DFT results

## Sb3B5As8 [Pm]
PET-MAD-S 1.6 (machine-learned potential) results
remark: without LO-TO splitting
highest optical phonon frequency at Γ: 797 1/cm

## Co2Cu [P4/mmm]
PBE results
remark: without LO-TO splitting
highest optical phonon frequency at Γ: 320 1/cm

## Te [P3121]
PET-MAD-S 1.6+D3(BJ) (machine-learned potential) results
remark: without LO-TO splitting
highest optical phonon frequency at Γ: 136 1/cm
expt.: highest zone-centre phonon 141 cm⁻¹ (Raman at room temperature)

## TiO2 [P3221], +2.4% biaxial strain in the (11-20) plane
PBEsol results
remark: without LO-TO splitting
highest optical phonon frequency at Γ: 967 1/cm
expt.: unstrained TiO2 (P42/mnm): highest zone-centre phonon 828 cm⁻¹ (300 K, polarised Raman)